Calculated properties

[r²SCAN] Bi2MoO6 (space group Cmce, orthorhombic), external pressure of 8 GPa (remark: doubtful: so small a gap may close between the k-points): calculated band gap = 0.09 eV; vs expt.: Bi2MoO6 (orthorhombic, Pca21) at ambient pressure: band gap 2.74 eV (powder, UV-vis diffuse reflectance)
[DFT-LDA] TaTiSi2 (space group Cmmm, orthorhombic), using the HfTiSi2 cell parameters (remark: doubtful): density of states within about 0.2 eV of the Fermi level = 0.603 states/eV per atom
[optB86b-vdW] HfPtS2Te2, 2D sheet, +3% in-plane uniaxial strain perpendicular to the shortest lattice vector (remark: doubtful): work function = 4.71 eV
[GGA-PBEsol] zinc-blende tungsten mononitride: density = 13.26 g/cm³, mean distance to the nearest neighbour = 2.004 Å, lattice constant a = 4.627 Å, shortest distance from W to another atom = 2.004 Å; vs expt.: WN (phase not stated): density 15940 kg/m³
[PBE+D4] InN (space group P63/mmc) (remark: doubtful: it includes the strain energy of another functional's geometry): energy of formation = 0.30 eV/atom; vs expt.: InN (P63mc): formation enthalpy -4.8 kcal/mol (298 K)
[BLYP+D3(BJ)] magnesium telluride (space group Fm-3m, cubic): mean electron mass = 0.20 m_e
[PET-OMat-S (machine-learned potential)] TiNbO4 (space group Pmn21, orthorhombic): lowest optical phonon at the zone centre (negative if imaginary) = 81.36 cm⁻¹
[GGA-PBEsol] CoFe (space group Cmmm, orthorhombic), under biaxial strain of -1% in the (001) plane: longest distance from Co to its first shell of neighbours = 2.424 Å, strain normal to the (001) plane = 0.717 %